Computed values

monoclinic Ca₃WO₆ (tricalcium tungstate) (P2₁/c), under uniaxial strain of +2.4% in the [100] direction | r²SCAN | onset of strong absorption (10 per μm): 4.027 eV | reflectance at 589 nm: 13.94 % | refractive index at 589 nm: 2.191 | extinction coefficient at 589 nm: 0.000 | refractive index at 193 nm: 1.601 | extinction coefficient at 193 nm: 0.540
SrCa2MoN4 (Pmn21), at 2 GPa | r²SCAN | mean electron effective mass: 0.90 electron masses
monoclinic Ag₅Se₂Cl (C2/m), +2.4% (001) biaxial strain, out-of-plane dimension fixed | r²SCAN | hole mass (harmonic mean over directions): 0.730 m_e | energy relative to the unstrained cell: 8.731 meV/atom | mean in-plane stress, positive in tension: 2.620 GPa
Ge3Si2C3 (Fmm2) | r²SCAN | volume: 13.4 Å³ per atom
K4CuAgSbBi (Cm), +1.5% uniaxial strain along [001] | HSE | computed band gap: 1.52 eV
hexagonal ZnPo (zinc polonide) (P6₃mc) | DFT-LDA | formation energy: 0.02 eV per atom
tetragonal Li₂SrGeSe₄ (I-42m) | GW (G0W0@HSE06) | computed band gap: 2.87 eV
SnC (P63mc), -0.8% uniaxial strain along [11-20] | DFT-LDA | hole mass (harmonic mean over directions): 0.244 m_e | energy relative to the unstrained cell: 0.773 meV/atom | uniaxial stress, positive in tension: -1.934 GPa
monoclinic Mo₃S₄Se₂ (Cm) | GFN1-xTB (tight binding) (remark: doubtful: it relaxed to a cell whose proportions differ from the given one's by over 8%) | bulk modulus: 51 GPa
rhombohedral ordered Al₀.₅Ga₀.₅ (R-3m), (0001) in-plane biaxial strain of -1.5% | HSE | density of states within about 0.2 eV of the Fermi level: 0.335 states/eV per atom | mean Fermi velocity: 16.03 10⁵ m/s
tetragonal tin bismuth oxide (SnBiO₄) (I-4m2) | GGA-PBEsol | volume: 15.5 Å³ per atom
orthorhombic C₇H₁₃Cl₂N (P2₁2₁2₁), under 2 GPa pressure | r²SCAN+D3(BJ) | volume: 8.2 Å³ per atom [experiment: C7H13Cl2N (P212121) at ambient pressure: volume 9.96 Å³/atom (293 K, diffraction)]
trigonal InAl₂ intermetallic (P-3m1), (0001) in-plane biaxial strain of -3% | PET-MAD-S 1.6 (machine-learned potential) | energy relative to the unstrained cell: 10.76 meV/atom | mean in-plane stress, positive in tension: -3.359 GPa
CMn2 (P-3m1) | r²SCAN+SOC | density of states within about 0.2 eV of the Fermi level: 0.624 states/eV per atom | largest spin moment on one atom: 2.779 μB | largest orbital moment on one atom, in size: 0.002 μB
tetragonal CeTeF (P4/nmm) | DFT-LDA | density of states within about 0.2 eV of the Fermi level: 4.113 states/eV per atom | spin polarisation near the Fermi level: 97.93 % | largest spin moment on one atom: 0.904 μB
monoclinic In₂Al₁₀AsP₇Sb₄ (Cm) | SevenNet-0 (machine-learned potential) | formation energy: -0.36 eV per atom